Computed values

- Rb5CuBiP [R3m]: SevenNet-l3i5 (machine-learned potential) bulk modulus 14 GPa
- trigonal Mg$_2$SnTe$_3$ [#164]: hybrid DFT (HSE06) bulk modulus 48 GPa
- CoLa2MnO6 [R-3]: MACE-MPA-0 (machine-learned potential) bulk modulus 163 GPa
- hexagonal Zr$_4$AuHgC$_2$ [#187]: PET-OMAD-S (machine-learned potential) bulk modulus 125 GPa
- wurtzite MgS [#186]: PET-OMat-S (machine-learned potential) bulk modulus 55 GPa; vs expt.: MgS (Fm-3m): bulk modulus 78.9 GPa (powder, high-pressure equation of state)
- RbMgIrCl6 [P312]: DFT-PBEsol bulk modulus 20 GPa
- monoclinic C$_5$H$_5$I$_3$GaN [#14], on the lattice of C5H5Br3GaN: rVV10 bulk modulus 26 GPa
- tetragonal MgRh$_2$CoC [#123]: DFT-PBEsol bulk modulus 212 GPa
- rhombohedral Cd$_4$HgSe$_2$Te$_3$ [#160]: PET-OMAD-S (machine-learned potential) bulk modulus 44 GPa
- tetragonal Y$_4$Ag$_3$Cd [#123]: PET-MAD-S 1.6 (machine-learned potential) bulk modulus 65 GPa
- Ag7In [Pmmm]: PET-OMAD-S (machine-learned potential) bulk modulus 105 GPa
- rhombohedral Cu$_2$Cr$_3$TaS$_8$ [#166]: SevenNet-0 (machine-learned potential) (remark: not the ground state) bulk modulus 91 GPa